DFT results

CaCd2P2 (P-3m1, #164) | HSE06 | calculated direct band gap 1.60 eV [measured: band gap = 1.58 eV (powder, photoluminescence)]
Cu2CdIn2Se5 (Cm, #8) | HSE06 | calculated direct band gap 0.61 eV | calculated band-gap energy (incl. SOC) 0.57 eV
NaAlSe2 (I4/mcm, #140) | HSE06 | calculated direct band gap 3.50 eV | calculated band-gap energy (incl. SOC) 3.21 eV
half-Heusler LiInSn | HSE06 | calculated direct band gap 0.12 eV
luzonite-type In0.25Ga0.75P | HSE06 | calculated direct band gap 2.09 eV | calculated band-gap energy (incl. SOC) 2.05 eV
emplectite (BiCuS2) | HSE06 | calculated direct band gap 1.49 eV | calculated band-gap energy (incl. SOC) 1.09 eV [measured: band gap = 1.65 eV (approximate value)]
ordered AgIn0.5Ga0.5Te2 (I-4, #82) | HSE06 | calculated direct band gap 1.08 eV | calculated band-gap energy (incl. SOC) 0.85 eV [measured: AgIn0.5Ga0.5Te2 (alloy, I-42d): band gap = 1.12 eV (film, 295 K, optical absorption edge), band gap = 1.14 eV (film, optical absorption)]
NaC5H2O5N3·2H2O (P-1, #2) | HSE06 | calculated direct band gap 3.46 eV | D_calc 1.47 g/cm^3 | energy relative to the most stable decomposition products 447 meV/atom